## monoclinic Fe$_8$Ni (C2/m, monoclinic), (31-1)-oriented surface
r2SCAN meta-GGA results
work function Φ: 4.0 eV

## monoclinic Sc$_3$Te$_2$S$_2$ (C2/m, monoclinic)
r2SCAN+rVV10 results
V/N: 23 Å³ per atom

## rhombohedral KNbO$_3$ (R3m, rhombohedral), neutral O vacancy, oxygen-rich environment
r2SCAN meta-GGA results
defect formation enthalpy ΔH$_f$: 5.5 eV

## monoclinic BaSe$_2$ (C2/c, monoclinic)
the study of doping limits (r2SCAN+rVV10, against HSE06's band edges) results
depth of the n-type pinning level below the bottom of the conduction band: 0.15 eV
VBM-referenced Fermi energy at the hole-doping limit: -0.35 eV

## monoclinic Ba$_2$SnS$_4$ (P2$_1$/c, monoclinic)
an estimate of Ce³⁺'s light (r2SCAN+U ΔSCF and a learned potential's force constants) results
estimated ΔE$_{Stokes}$(Ce³⁺): 0.41 eV
estimated FWHM of each of the two Ce³⁺ emission bands at 300 K: 247 meV

## triclinic Ca$_{16}$Mg$_7$WBi$_{16}$ (P1, triclinic)
r2SCAN+rVV10 results
ΔH$_f$: -0.8 eV/atom

## tetragonal ZnInAlSe$_4$ (I-4, tetragonal)
r2SCAN meta-GGA results
magnetic moment per atom: 0.0 μB/atom

## cubic Mg$_4$Ir$_7$As$_6$ (Im-3m, cubic)
r2SCAN meta-GGA results
V/N: 16 Å³ per atom
experiment: volume 15.53 Å³/atom (diffraction)

## cubic MnCo$_{10}$B$_3$ (Fm-3m, cubic)
r2SCAN meta-GGA results
G: 94 GPa
modulus of elasticity in tension: 246 GPa

## monoclinic CrTi$_2$O$_6$ (C2/m, monoclinic)
r2SCAN+U results
calculated smallest valence-to-conduction band separation at the same k-point: 0.48 eV

## orthorhombic NbMoO$_4$ (Cmmm, orthorhombic)
r2SCAN+U+rVV10 results
maximum local magnetic moment: 1.69 μB
magnetic polarization J: 0.00 T
magnetic energy difference ΔE = E$_{other}$ − E$_{FM}$ (lowest-energy other order): -70 meV per magnetic atom

## Pt5CdP (P4/mmm), (111) surface, slab: large
RPBE results
energy of carbon adsorption with the revised Perdew–Burke–Ernzerhof (RPBE) functional: 1.69 eV
energy of oxygen adsorption with the revised Perdew–Burke–Ernzerhof (RPBE) functional: 0.12 eV
ΔE_C* − ΔE_O* (RPBE): 1.565 eV

## tetragonal W$_4$Mo (I4/m, tetragonal), (310)-oriented surface
r2SCAN meta-GGA results
work function Φ: 4.8 eV

## tetragonal LiScSb (P4/nmm, tetragonal)
r2SCAN+rVV10 results
mean specific surface energy of the Wulff polyhedron: 0.81 J m⁻²
flatness of the equilibrium crystal shape: 1
elongation of the crystal's equilibrium form: 1.15
5 nm particle formation energy: -0.723 eV/atom

## monoclinic Sr$_2$Sb$_2$O$_5$ (P2$_1$/m, monoclinic), (100)-oriented surface
r2SCAN meta-GGA results
surface energy: 0.2 J m⁻²

## tetragonal Ta$_4$Nb$_3$V (P4/mmm, tetragonal)
r2SCAN meta-GGA results
maximum local magnetic moment: 1.54 μB
magnetic polarization J: 0.00 T
abs((N_↑ − N_↓)/(N_↑ + N_↓)) at E$_F$: 0.00 %
magnetic energy difference ΔE = E$_{other}$ − E$_{FM}$ (lowest-energy other order): -98 meV per magnetic atom